Simulation summary

Q: What does GGA-PBEsol give for HgAl2Se4 [C2]?
A: The cell volume per atom is 25.4 A^3/atom.
In experiments on HgAl2Se4 (I-4), the volume is 24.99 Å³/atom (diffraction).

Q: What does r²SCAN give for PrHg2 [P6/mmm] (remark: not the ground state)?
A: The net magnetization is 0.93 μB/atom.